SnGe2O6 (C2/c)
functional: HSE
calculated minimum direct band gap: 4.28 eV
calculated band gap including spin-orbit coupling: 4.16 eV

ScZr2Ni (Cmcm)
functional: r²SCAN
modulus of rigidity: 37 GPa
modulus of elasticity in tension: 97 GPa

tetragonal K2HgSnTe4 (I-42m)
functional: G0W0 from r²SCAN (with r²SCAN's spin-orbit coupling added)
calculated G0W0+SOC direct band gap: 1.56 eV
calculated G₀W₀+SOC gap difference E_g(direct) − E_g(fundamental): 0.29 eV

tetragonal Hf7ZrO16 (I-4m2)
functional: r²SCAN
bulk modulus B_0: 200 GPa

L21 Au2ZrIn (111) surface
functional: GGA-PBEsol
surface energy per unit area: 1.12 J/m^2

tetragonal Pb3Ti2O7 (I4/mmm)
functional: r²SCAN+rVV10
crystallographic density D_x: 8.72 g/cm3
energy relative to competing phases: 56 meV per atom
cohesive energy: 5.58 eV per atom

orthorhombic La2Rh3Si5 (Ibam)
functional: r²SCAN, harmonic
lowest Γ-point optical phonon frequency (r2SCAN, negative if imaginary): 78 cm-1
r2SCAN wavenumber of the highest optical mode at Γ excluding the non-analytical term: 369 cm-1
r2SCAN frequency of the softest cell-doubling mode (imaginary shown as negative): 57 cm-1
frequency of the most unstable phonon mode from r2SCAN (negative, or 0 if all modes are stable): 0 cm-1
ω_max (r2SCAN): 369 cm-1
⟨ω_ph⟩ (r2SCAN): 206 cm-1

LaNbN2 (Pnma), (011) surface
functional: r²SCAN
electron work function: 1.88 eV

orthorhombic BaCaGa4O8 (Imm2)
functional: r²SCAN+rVV10
ΔE_f: -2.52 eV per atom

orthorhombic cadmium stannate
functional: r²SCAN+rVV10
electron band mass: 0.19 m₀
measured: Cd2SnO4 (phase not stated): electron mass 0.36 m_e (film, 7e+20 carriers per cm³, 298 K, degenerate n-type, sputtered, from real permittivity, optical Drude analysis)

tetragonal NaMn4N4 (I4/m)
functional: r²SCAN
bulk modulus B_0: 107 GPa

triclinic LiNi3O4 (P-1)
functional: r²SCAN
volume: 8.7 A^3/atom

TaNbC2 (R-3m)
functional: r²SCAN
modulus of rigidity: 224 GPa
modulus of elasticity in tension: 546 GPa

orthorhombic ScTi2N3 (Immm)
functional: r²SCAN
modulus of rigidity: 191 GPa
modulus of elasticity in tension: 463 GPa

L21 Co2VSi
functional: r²SCAN
transport spin polarisation P_t (negative for minority spin): 100 %
smallest principal value of the plasma frequency tensor: 3.48 eV
largest principal plasma frequency: 3.48 eV
bulk resistivity times mean free path, ρ_0λ: 12.2 10⁻¹⁶ Ω m²
(ρλ)_min (best transport axis): 12.2 10⁻¹⁶ Ω m²
highest ρλ among the transport axes: 12.2 10⁻¹⁶ Ω m²

tetragonal NaBa2InO4 (P4/mmm)
functional: r²SCAN
ΔE_f: -2.14 eV per atom

orthorhombic silicon diselenide (Ibam)
functional: rev-vdW-DF2
volume: 27.8 A^3/atom
measured: volume 28.28 Å³/atom (diffraction)

perovskite calcium hafnate
functional: r²SCAN+rVV10
crystallographic density D_x: 7.03 g/cm3
energy relative to competing phases: -38 meV per atom
cohesive energy: 7.20 eV per atom

tetragonal digallium pentatelluride (Ga2Te5) (I4/m), (100) face
functional: r²SCAN+rVV10
surface energy per unit area: 0.33 J/m^2

cubic neodymium zirconate (Nd2Zr2O7) (Fd-3m)
functional: r²SCAN
modulus of rigidity: 94 GPa
modulus of elasticity in tension: 240 GPa
measured: shear modulus 86 GPa (powder), Young's modulus 219 GPa (powder)

tetragonal DyPdIn5 (P4/mmm)
functional: r²SCAN
remark: 4f moments left out
total magnetic moment per atom: 0.00 μB/atom

tetragonal CaPdF4 (I4/mcm)
functional: r²SCAN
total magnetic moment per atom: 0.00 μB/atom

trigonal Zr3Co (0001) surface (P-3m1)
functional: r²SCAN
surface energy per unit area: 1.47 J/m^2

tetragonal Ag16Ga7Al8AsS32 (I-4)
functional: r²SCANh
crystallographic density D_x: 4.25 g/cm3
energy relative to competing phases: 22 meV per atom